Calculated properties

Compound & Space group & System & Functional & Remark & Result & expt. \\
\hline
C15 CaNi₂ & - & - & DFT (LDA) & - & density of states within about 0.2 eV of the Fermi energy 0.853 states/eV per atom & - \\
Zn2SeTe & P-4m2 & -3.6% biaxial strain in the (001) plane, other dimensions held & r2SCAN+D4 & - & theoretical band gap 1.63 eV & unstrained ZnSe0.5Te0.5 (alloy, F-43m): band gap 2.12 eV \\
Ta1 W7 & Pm-3 & - & DFT-r2SCAN & without LO-TO splitting & top zone-centre optical mode 239 cm-1 & - \\
Mo1 Ni1 & Pm-3m & - & DFT-PBEsol & without LO-TO splitting & top zone-centre optical mode 58 cm-1 & - \\
B3 zinc oxide & - & at a pressure of 9 GPa & DFT-PBEsol & - & average electron effective mass 0.13 m_0 & ZnO (P63mc) at ambient pressure: electron mass 0.27 m_e (mean value) \\
B3 beryllium sulfide & - & -1.5% uniaxial strain parallel to [111] & PET-OMAD-S (machine-learned potential) & - & atomic volume 14.0 Å3/atom & - \\
dolomite CaMgC₂O₆ & R-3 & - & DFT-PBE & - & atomic volume 11.0 Å3/atom & volume 10.71 Å³/atom (diffraction) \\
ordered Sc₀.₅In₀.₅N & P4/nmm & - & DFT-PBEsol & - & atomic volume 11.8 Å3/atom & - \\
alpha-titanium & - & at a pressure of 15 GPa & PET-OMAD-S (machine-learned potential) & - & atomic volume 14.9 Å3/atom & Ti (P63/mmc) at ambient pressure: volume 17.64 Å³/atom (diffraction) \\
zinc-blende boron phosphide & F-43m & -0.75% uniaxial strain parallel to [111] & MACE-MPA-0 (machine-learned potential) & - & atomic volume 11.5 Å3/atom & unstrained BP (F-43m): volume 11.68 Å³/atom (diffraction) \\
pyrite-type ruthenium ditelluride & - & - & PET-OMAD-S (machine-learned potential) & - & bulk modulus 111 GPa & - \\
Al1 Mo1 Ni1 W1 & F-43m & - & SevenNet-l3i5 (machine-learned potential) & - & E_form 0.00 eV atom⁻¹ & - \\